Simulation summary

Calculations on zinc tin trioxide (ZnSnO3) (No. 12) with DFT (LDA) yield a volume of 11.9 Å³ per atom. Calculations on Rb4GaNbF12 (P-3m1) with DFT-PBEsol yield a volume of 17.6 Å³ per atom. As measured, In2O3 (R-3c) has a volume of 12.61 Å³/atom (diffraction). With PET-OMAD-S (machine-learned potential), we obtain for In2O3 (R-3m) a volume of 26.4 Å³ per atom. Measurements on GeF2 (P212121) find a volume of 16.73 Å³/atom (diffraction). Calculations on GeF2 (P41212) with DFT (LDA) yield a volume of 14.2 Å³ per atom. Calculations on MgPb2S3 (No. 31) with DFT-PBEsol yield a volume of 23.9 Å³ per atom. Calculations on Heusler MnNi2Ge (under 7.5 GPa pressure) with DFT-PBEsol yield a volume of 11.3 Å³ per atom. With PET-OMAD-S (machine-learned potential), we obtain for TaAl (No. 221) a volume of 16.4 Å³ per atom. Calculations on ordered ZnS0.5Se0.5 (No. 156) (biaxially strained by +3% in the (11-20) plane) with Stillinger-Weber (force field) yield a volume of 22.0 Å³ per atom. Calculations on InSe (I4/mcm) with DFT-PBEsol yield a volume of 26.5 Å³ per atom. Calculations on Fe3Co2Ni7 (No. 115) (biaxially strained by +1.2% in the (001) plane) with SevenNet-0 (machine-learned potential) yield a volume of 11.1 Å³ per atom. With DFT-PBEsol, we obtain for ordered Mg0.25Zn0.75O (No. 156) a volume of 11.9 Å³ per atom. With PET-OMAD-S (machine-learned potential), we obtain for TiTaW2 (P-3m1) (+1% uniaxial strain along [11-20]) a volume of 16.2 Å³ per atom.